compound  symmetry  system  method  result  measured
Li4(HF2)F3  P-6m2  -  PBE  calculated band-gap energy 8.0 eV  -
Mg2(CN2)Cl2  C2/m, no. 12  nonmagnetic calculation  r2SCAN  elastic shear modulus 32 GPa; elastic modulus (E) 83 GPa  -
CaBr2·6H2O  P321, no. 150  -  r²SCAN+D3  density 2.32 g/cm³; E_hull (compound itself excluded from the hull) -6 meV atom⁻¹  density = 2.3 g/cm³ (hexagonal)
CdTa2O6  P42/mnm, no. 136  -  r2SCAN  density 8.48 g/cm³; E_hull (compound itself excluded from the hull) 21 meV atom⁻¹; energy of cohesion 6.51 eV atom⁻¹  -
cryolite-type Na3ScCl6  -  -  r2SCAN  K_0 25 GPa  -
Na3Bi  Fm-3m, no. 225  -  r²SCAN+rVV10  formation energy per atom -0.5 eV atom⁻¹  Na3Bi (P63/mmc): formation enthalpy = -180 kJ/mol, or -0.46 eV/atom (powder, experimental enthalpy quoted from thermochemical tables)
quartz-type BPO4  P3121, no. 152  -  r2SCAN  electronic dielectric permittivity ε_el (r2SCAN meta-GGA) 2.69  BPO4 (tetragonal I-4): electronic permittivity = 2.7 (single crystal, in the basal plane, 300 K, FTIR reflectivity)
Cr2F5  P-1, no. 2  -  r2SCAN  density 3.40 g/cm³; E_hull (compound itself excluded from the hull) 31 meV atom⁻¹; energy of cohesion 4.55 eV atom⁻¹  -